According to HSE, monoclinic rhenium oxytetrafluoride (C2/c, monoclinic) has a calculated band gap of 3.0 eV.

At the HSE level, orthorhombic Fr<sub>8</sub>ZrTiTe<sub>8</sub> (Amm2, orthorhombic) shows a calculated band gap of 2.6 eV.

At the CAM-B3LYP level, scheelite-type zirconium silicate (biaxial ε<sub>∥</sub> = +0.75%, (110) plane) shows a calculated band gap of 9.3 eV. Experimentally, unstrained ZrSiO4 (I41/amd) has a band gap of 7.1 eV (estimate from synchrotron-excited luminescence spectra).

At the HSEsol level, triclinic C<sub>8</sub>H<sub>7</sub>BrO<sub>2</sub>Ru (P-1, triclinic) (at a pressure of 6 GPa) shows a calculated band gap of 3.5 eV.

According to HSE, cubic Y<sub>4</sub>Ir<sub>7</sub>Si<sub>6</sub> (Im-3m, cubic) has a calculated band gap of 0.0 eV.

According to HSE, tetragonal NbRu<sub>5</sub>Al<sub>4</sub> (P4/mmm, tetragonal) (at a pressure of 5 GPa) has a calculated band gap of 0.0 eV.

According to PBEsol0, rhombohedral InAl<sub>3</sub>Sb<sub>2</sub>As<sub>2</sub> (R3m, rhombohedral) has a calculated band gap of 1.1 eV.

According to LC-ωPBE, Ba2P2O7 (C2/m) has a calculated band gap of 12.0 eV.

According to LDA (VWN), Pd4CuIn (F-43m) has a calculated band gap of 0.0 eV.

According to GW (G0W0 from r²SCAN), triclinic Zn<sub>3</sub>P<sub>2</sub>O<sub>8</sub> (P-1, triclinic) (uniaxial strain ε = -0.75% along [010]) has a calculated band gap of 6.1 eV.

At the LAK level, tetragonal Sc<sub>2</sub>MoO<sub>6</sub> (I-42m, tetragonal) shows a calculated band gap of 3.7 eV.

At the r²SCAN+D3(BJ) level, orpiment (arsenic trisulfide) (biaxial ε<sub>∥</sub> = +1%, (010) plane) shows a calculated band gap of 2.2 eV. Measurements on unstrained As2S3 (monoclinic alpha (orpiment), P21/c) find a band gap of 2.7 eV (optical absorption).

According to r²SCAN+D4, triclinic C<sub>16</sub>H<sub>10</sub>HgN<sub>4</sub>O<sub>2</sub> (P-1, triclinic) (at a pressure of 4 GPa) has a calculated band gap of 1.6 eV.

According to GGA-PBEsol, tetragonal Y<sub>2</sub>AuZn<sub>3</sub> (P4mm, tetragonal) has a calculated band gap of 0.0 eV.

At the GGA-PBEsol level, trigonal CsHgTlCl<sub>6</sub> (P312, trigonal) (ε = +3% along [11-20], all other strain components zero) shows a calculated band gap of 2.0 eV.

According to HSE, Ca2SnO4 (Pbam) has a calculated band gap of 4.5 eV. When Ca2SnO4 (Pbam) is measured, the band gap is 5.05 eV.

According to HSE, orthorhombic Al<sub>5</sub>NPAs<sub>3</sub> (Imm2, orthorhombic) has a calculated band gap of 1.8 eV.

At the HSE level, orthorhombic HfNb<sub>2</sub>P (Cmcm, orthorhombic) shows a calculated band gap of 0.0 eV.

According to r²SCAN, tetragonal PtCo<sub>3</sub>Al<sub>4</sub> (P4/mmm, tetragonal) (uniaxial strain ε = -0.75% along [110]) has a calculated band gap of 0.0 eV.

According to HSE, Sn2Zn2TeSSe2 (P3m1) (at 4 GPa) has a calculated band gap of 0.0 eV.

According to N12-SX, tetragonal Sr<sub>2</sub>Cu<sub>2</sub>HgO<sub>2</sub>Se<sub>2</sub> (I4/mmm, tetragonal) has a calculated band gap of 0.0 eV.

According to HSE, rhombohedral MgPb<sub>4</sub>Se<sub>5</sub> (R-3m, rhombohedral) has a calculated band gap of 0.7 eV.

At the r²SCAN level, RuCo2Ni (Cm) (+3% biaxial strain in the (010) plane) shows a calculated band gap of 0.0 eV.

At the OFR2 level, cubic CaCrF<sub>6</sub> (Fm-3m, cubic) shows a calculated band gap of 0.0 eV.

At the DSH level, tetragonal K<sub>2</sub>InH<sub>5</sub> (P4/mmm, tetragonal) shows a calculated band gap of 3.5 eV.

At the GGA-PBEsol level, trigonal Pb<sub>2</sub>Zn<sub>3</sub>SnS<sub>6</sub> (P3m1, trigonal) shows a calculated band gap of 0.0 eV.

According to GGA-PBEsol, ScHfMn4 (P4/mmm) (on the lattice of ScTiMn4) has a calculated band gap of 0.0 eV.

At the r²SCAN level, orthorhombic CdHgZn<sub>2</sub>S<sub>4</sub> (Fmm2, orthorhombic) shows a calculated band gap of 1.4 eV.

According to HSE, La6UO12 (R-3) (+1.5% biaxial strain in the (0001) plane) has a calculated band gap of 3.7 eV.

According to DD-r²SCANH, tetragonal K<sub>2</sub>TlNbO<sub>4</sub> (I-42m, tetragonal) has a calculated band gap of 6.2 eV.

According to DFT-LDA, rhombohedral Ga<sub>7</sub>P<sub>2</sub>As<sub>4</sub>Sb (R3m, rhombohedral) (at a pressure of 4 GPa) has a calculated band gap of 0.0 eV.

According to GW (G0W0 from r²SCAN), monoclinic Zn<sub>4</sub>S<sub>2</sub>SeTe (Pm, monoclinic) (under biaxial strain of -2.4% in the (001) plane, other dimensions fixed) has a calculated band gap of 2.0 eV.